Computed values

Q: What does MACE-MPA-0 (machine-learned potential) give for Co4PdFe (Pmm2)?
A: The volume per atom is 12.1 Å³ per atom.

Task: estimate the MACE-MPA-0 (machine-learned potential) result for Ca2RuO4 (Cmce) (at 12 GPa).
Answer: volume per atom 11.9 Å³ per atom
Experimentally, Ca2RuO4 (Pbca) at ambient pressure has a volume of 12.69 Å³/atom (diffraction).